Relaxed structures from a DFT study of InGaZnO4 (R3m) with Te on 11.1% of the In sites (1.4×10²¹ cm⁻³); crystal with Ga and Zn in separate layers, periodic array of neutral dopants, at the undoped r2SCAN lattice

They can include metastable forms, forms that only their symmetry keeps from distorting, and reference structures, such as a clean host or a free molecule. Many lattices were held, and may come from another functional.

A doped cell (9 Ga, 8 In, 36 O, 1 Te and 9 Zn atoms), relaxed in r2SCAN on the undoped crystal's lattice:
63
Lattice="-4.966 8.6013 0 9.932 0 0 4.966 -0.9557 -8.5883" pbc="T T T"
Zn 8.292 -0.941 -8.585
Zn 14.883 -0.941 -8.585
Zn 6.621 1.911 -8.586
Zn 1.655 4.749 -8.549
O 11.587 0.967 -8.068
O 1.655 6.704 -8.055
O 4.965 6.676 -8.062
O 8.277 6.676 -8.062
O 4.955 0.959 -8.014
O 8.288 0.959 -8.014
O 3.34 3.81 -8.018
O 6.621 3.84 -8.037
O 9.902 3.81 -8.018
Ga 11.587 0.94 -6.12
Ga 4.961 0.958 -6.056
Ga 8.281 0.958 -6.056
O 6.621 1.917 -6.1
Ga 3.312 3.824 -6.063
Ga 6.621 3.83 -6.062
Ga 9.93 3.824 -6.063
O 1.655 4.778 -6.115
Ga 1.655 6.684 -6.075
Ga 4.982 6.694 -6.112
Ga 8.261 6.694 -6.112
O 6.621 7.648 -6.145
O 3.278 1.899 -6.012
O 9.965 1.899 -6.012
O 4.964 4.807 -6.015
O 8.278 4.807 -6.015
O -0.022 7.625 -6.04
O 3.332 7.625 -6.04
O 4.976 0.96 -4.118
O 8.267 0.96 -4.118
O 0.013 3.831 -4.109
O 3.297 3.831 -4.109
O 6.621 3.811 -4.115
O 1.655 6.677 -4.118
O -1.802 6.779 -4.06
O 5.113 6.779 -4.06
O 1.655 0.776 -4.05
In 0.033 7.659 -3.054
In 3.278 7.659 -3.054
In 3.337 1.937 -3.05
In 6.621 1.912 -3.027
In 9.906 1.937 -3.05
In 4.966 4.745 -3.047
In 8.276 4.745 -3.047
In 1.655 4.778 -3.017
Te 6.621 7.652 -2.922
O 6.621 0.002 -1.985
O 3.442 0.082 -1.96
O 9.8 0.082 -1.96
O 1.655 2.839 -1.99
O 4.965 2.864 -1.981
O 8.278 2.864 -1.981
O -0.025 5.749 -2.014
O 3.336 5.749 -2.014
O 6.621 5.553 -1.928
Zn 6.621 0 -0.03
Zn 4.96 2.87 -0.027
Zn 8.282 2.87 -0.027
Zn -0.001 5.729 -0.043
Zn 3.311 5.729 -0.043

A doped cell at another concentration (4 Ga, 3 In, 16 O, 1 Te and 4 Zn atoms), relaxed in r2SCAN on the undoped crystal's lattice:
28
Lattice="-3.3106 5.7342 0 6.6213 0 0 0 -3.8228 -8.5883" pbc="T T T"
Zn 0 -3.808 -8.564
Zn -1.649 -0.949 -8.557
Zn 1.649 -0.948 -8.558
O 3.31 -1.905 -8.057
O -1.653 0.971 -8.06
O 1.652 0.97 -8.062
O 0.001 -1.907 -8.045
Ga 0 -1.905 -6.062
Ga 3.311 -1.894 -6.092
O 1.649 -0.945 -6.106
O 4.974 -0.947 -6.11
Ga -1.657 0.963 -6.092
Ga 1.656 0.964 -6.093
O 3.309 1.919 -6.092
O -0.001 1.922 -6.046
O 3.313 -1.798 -4.137
O 1.72 0.918 -4.119
O 4.896 0.913 -4.123
O 3.312 3.827 -4.092
In 1.668 -0.955 -3.038
In 4.958 -0.953 -3.039
Te 0.004 1.906 -3.027
In 3.314 1.906 -3.038
O 0.003 0.043 -1.988
O 3.313 0.003 -1.977
O -1.64 2.858 -1.974
O 1.637 2.854 -1.978
Zn 3.31 0.013 -0.022

A doped cell (9 Ga, 8 In, 36 O, 1 Te and 9 Zn atoms), relaxed in r2SCAN on the undoped crystal's lattice:
63
Lattice="-4.966 8.6013 0 9.932 0 0 4.966 -0.9557 -8.5883" pbc="T T T"
Zn 3.313 1.908 -8.586
Zn 9.929 1.908 -8.586
Zn 1.655 4.787 -8.556
Zn 0.007 7.648 -8.553
Zn 3.303 7.648 -8.553
O 3.304 3.826 -8.06
O 9.938 3.826 -8.06
O 11.587 0.944 -8.037
O 4.976 0.955 -8.047
O 8.267 0.955 -8.047
O 6.621 3.81 -8.031
O 1.655 6.691 -8.034
O 4.971 6.7 -8.049
O 8.271 6.7 -8.049
Ga 4.967 0.957 -6.062
Ga 8.276 0.957 -6.062
Ga 11.587 0.97 -6.082
O 3.322 1.914 -6.106
O 9.921 1.914 -6.106
Ga 3.311 3.823 -6.075
Ga 6.621 3.823 -6.061
Ga 9.932 3.823 -6.075
O 1.655 4.778 -6.103
O 4.968 4.773 -6.106
O 8.275 4.773 -6.106
Ga 1.655 6.688 -6.059
Ga 4.957 6.682 -6.082
Ga 8.286 6.682 -6.082
O 0.003 7.651 -6.1
O 3.308 7.651 -6.1
O 6.621 1.909 -6.027
O 6.621 7.643 -6.01
O 4.936 0.938 -4.087
O 8.306 0.938 -4.087
O 1.655 1.097 -4.13
O 0.007 3.829 -4.121
O 3.304 3.829 -4.121
O 6.621 3.858 -4.085
O -1.54 6.62 -4.122
O 4.851 6.62 -4.122
O 1.655 6.68 -4.115
In 6.621 1.912 -3.058
Te 6.621 7.643 -3.071
In 3.316 1.948 -3.039
In 9.927 1.948 -3.039
In 1.655 4.777 -3.032
In 4.934 4.754 -3.032
In 8.308 4.754 -3.032
In 0.032 7.631 -3.035
In 3.278 7.631 -3.035
O 3.196 -0.067 -1.987
O 10.047 -0.067 -1.987
O 6.621 0.006 -1.982
O 1.655 2.866 -1.976
O 4.971 2.861 -1.974
O 8.272 2.861 -1.974
O 0.003 5.735 -1.967
O 3.308 5.735 -1.967
O 6.621 5.872 -1.992
Zn 6.621 0.004 -0.019
Zn 1.655 2.872 -0.016
Zn 0.009 5.727 -0.001
Zn 3.302 5.727 -0.001
